cubic Re2Mn2O7 (Fd-3m, #227) / PET-OMat-S (machine-learned potential) / shear modulus (Hill average) 75.22 GPa / Young's modulus (Hill average) 195.9 GPa / elastic constant C11 257.5 GPa / elastic constant C12 119.0 GPa / elastic constant C44 79.44 GPa / Poisson's ratio (Hill average) 0.302
B2 FeCo (Pm-3m) / DFT (r2SCAN) (remark: doubtful) / mean Fermi velocity 5.713 10⁵ m/s
cubic GaMn3 (Pm-3n, #223), uniaxial strain ∥ [111]: -0.5% / DFT (r2SCAN) (remark: doubtful) / volume 15.3 Å³/atom
tetragonal Ga2S2Te (I41md, #109) / HSE06@PBE / theoretical band gap 2.91 eV
hcp rhodium (P63/mmc, #194), under an applied pressure of 4.5 GPa / DFT (r2SCAN) / density of states within about 0.2 eV of the Fermi level 1.592 states/eV per atom / mean Fermi velocity 3.981 10⁵ m/s
trigonal ZrSi7C8 (P3m1, #156) / DFT (PBE) (remark: without LO-TO splitting) / highest zone-center phonon 910 cm-1
monoclinic CrPdO2 (C2/m, #12), uniaxial strain ∥ [010]: +1.5% / revPBE / density of states within about 0.4 eV of the Fermi level 0.253 states/eV per atom / largest spin moment on one atom 2.571 μB [experiment: CrPdO2 (R-3m): ordered moment = 2.2 μB (for Cr, at 2 K, by neutron diffraction, on a single crystal)]
Zr3Hf2O10 (C2/m) / DFT (PBEsol) / mean distance from the Hf site to its 8 nearest neighbours 2.177 Å
tetragonal ordered Mo0.5W0.5O3 (P4mm, #99) / HSE06@PBE / theoretical band gap 1.78 eV
cubic potassium fluoride (Fm-3m, #225), uniaxial strain ∥ [001]: -2% / r2SCAN+D3(BJ)-ATM / theoretical band gap 7.03 eV [experiment: unstrained KF (Fm-3m): band gap = 10.9 eV]
rhombohedral PdPtK4 (R-3m, #166) / PET-OMat-S (machine-learned potential) / volume 39.0 Å³/atom
germanium selenide, two-dimensional (2D) nanosheet, strained -2% along both in-plane axes / DFT (PBEsol) / energy relative to the unstrained cell 8.360 meV/atom / mean in-plane stress, positive in tension -1.767 N/m
hexagonal potassium antimonide (P63/mmc, #194) / GW (G0W0@PBE) / theoretical band gap 0.83 eV [experiment: band gap = 1.1 eV (α)]
Na3F2Cl (C2/c) / DFT (PBEsol) / volume 15.9 Å³/atom
tetragonal NbSrO2Te (P4/mmm, #123) / DFT (LDA) / elastic constant C33 173.0 GPa / elastic constant C44 10.19 GPa / Poisson's ratio (Hill average) 0.325
monoclinic Cu7InO4 (C2/m, #12), under biaxial strain of -3% in the (100) plane, other dimensions fixed / DFT (PBEsol) / mean in-plane stress, positive in tension -6.803 GPa
trigonal ordered Ge0.25Si0.75 (P3m1, #156), (0001)-plane biaxial strain: +2.4% / DFT (PBEsol) (remark: without LO-TO splitting) / highest zone-center phonon 465 cm-1 [experiment: Ge0.25Si0.75 (diamond-type random alloy, Fd-3m): highest zone-centre phonon = 502 cm⁻¹ (film, 300 K, Raman scattering)]
L12 Co3Ti (Pm-3m, #221) / DFT (PBEsol) / magnetic moment 0.60 μB/atom
Ga2PAs (F-43m) / DFT (PBEsol) / theoretical band gap 0.96 eV [experiment: Ga2PAs (alloy, F-43m): band gap = 2.0 eV (300 K)]
Mg2LaTe3F (P-6m2) / DFT (PBEsol) / formation energy -1.66 eV/atom
orthorhombic Ge3C2 (Imm2, #44), under an applied pressure of 8 GPa / optB86b-vdW / theoretical band gap 0.00 eV
hexagonal Cu3Pt (P-6m2, #187) / optB88-vdW (remark: doubtful: it includes the strain energy of another functional's geometry) / formation energy -0.03 eV/atom [experiment: Cu3Pt (Pm-3m): formation enthalpy = -43.2 kJ/mol]
LaBiAl2O6 (Imm2) / DFT (PBE) / volume 11.1 Å³/atom
Ag (R-3m), at 8 GPa / DFT (PBEsol) / theoretical band gap 0.00 eV [experiment: Ag (Fm-3m) at ambient pressure: band gap = 0 eV (a metal, no gap)]
ordered WS1.5Se0.5, two-dimensional (2D) nanosheet, uniaxial strain ε_yy = -1%, y in-plane and ⊥ shortest lattice vector / DFT (r2SCAN) (remark: doubtful) / ionization potential 5.47 eV
B2 lithium auride / SCAN (remark: doubtful: it includes the strain energy of another functional's geometry) / formation energy -0.64 eV/atom
hexagonal WVC2 (P-6m2, #187), sheared by +4.5% between the [1-100] and [0001] axes / PET-OMAD-S (machine-learned potential) / energy relative to the unstrained cell 8.891 meV/atom / shear stress 5.719 GPa
Co (Fm-3m) / DFT (PBEsol) / density of states within about 0.2 eV of the Fermi level 1.187 states/eV per atom / mean Fermi velocity 3.687 10⁵ m/s / spin polarisation near the Fermi level -73.42 % / largest spin moment on one atom 1.685 μB [experiment: Co (cubic close-packed (fcc), nanocrystalline, Fm-3m): ordered moment = 1.8 μB (film, 21.6 nm, for Co, 300 K, SQUID magnetometry)]
trigonal MoWS3Te (P3m1, #156) / DFT (LDA) / electron effective mass 0.56 m_e
orthorhombic In3P2As (Imm2, #44) / GW (G0W0@PBE) / theoretical band gap 0.81 eV
Ga3AsSb2 (I-4m2), +1.2% uniaxial strain along [001] / DFT (PBEsol) / lattice constant a 4.211 Å / lattice constant c 18.05 Å / density 5.474 g/cm³ / mean distance to the nearest neighbour 2.569 Å / shortest distance from Ga to its first shell of neighbours 2.511 Å / longest distance from Ga to its first shell of neighbours 2.629 Å
orthorhombic NbTiSi4 (Amm2, #38) / DFT (PBE) / density of states within about 0.2 eV of the Fermi level 0.413 states/eV per atom